* ZrMoS3Te (P3m1, trigonal): HSE06+D3(BJ) formation energy -1.03 eV per atom
* BaSrSnTe3 (C2/m, monoclinic): r2SCAN formation energy -1.43 eV per atom
* MgMo2O4 (Fd-3m, cubic), pressurized to 6 GPa: MS-PBEl volume 10.9 Å³ per atom
* ZrSeS (P2/m, monoclinic): MGGAC calculated band gap 1.02 eV [experiment: ZrSeS (alloy, P-3m1): band gap = 1.32 eV (optical absorption)]
* La2CCl2 (P-3m1, trigonal): HSE06+D3(BJ) formation energy -1.60 eV per atom
* FeGa2Se4 (I-4, tetragonal): PBEsol density 5.196 g/cm³, mean distance to the nearest neighbour 2.404 Å, lattice constant a 5.505 Å, lattice constant c 10.78 Å, mean distance from the Fe site to its 4 nearest neighbours 2.393 Å
* CaNiF6 (R-3, rhombohedral), [1-100] axis strained uniaxially by +1.5%: r2SCAN (remark: without LO-TO splitting) highest zone-center phonon frequency 642 cm⁻¹
* Sc3CoIn2 (P4/mmm, tetragonal): r2SCAN formation energy -0.53 eV per atom
* CuPdAg4 (C2/m, monoclinic): PBEsol formation energy 0.01 eV per atom
* Hg2Sn4Se5Te (P3m1): r2SCAN formation energy -0.29 eV per atom
* YAuTe2 (R-3m, rhombohedral): LDA lowest optical phonon at the zone centre (negative if imaginary) 26.69 cm⁻¹
* CdSnZn2Te4 (C2/m, monoclinic): HSE06 density of states within about 0.2 eV of the Fermi level 0.117 states/eV per atom, shear modulus (Hill average) 25.75 GPa, Young's modulus (Hill average) 66.72 GPa, Poisson's ratio (Hill average) 0.296, longitudinal speed of sound in a polycrystal 3.605 km/s, transverse speed of sound in a polycrystal 1.942 km/s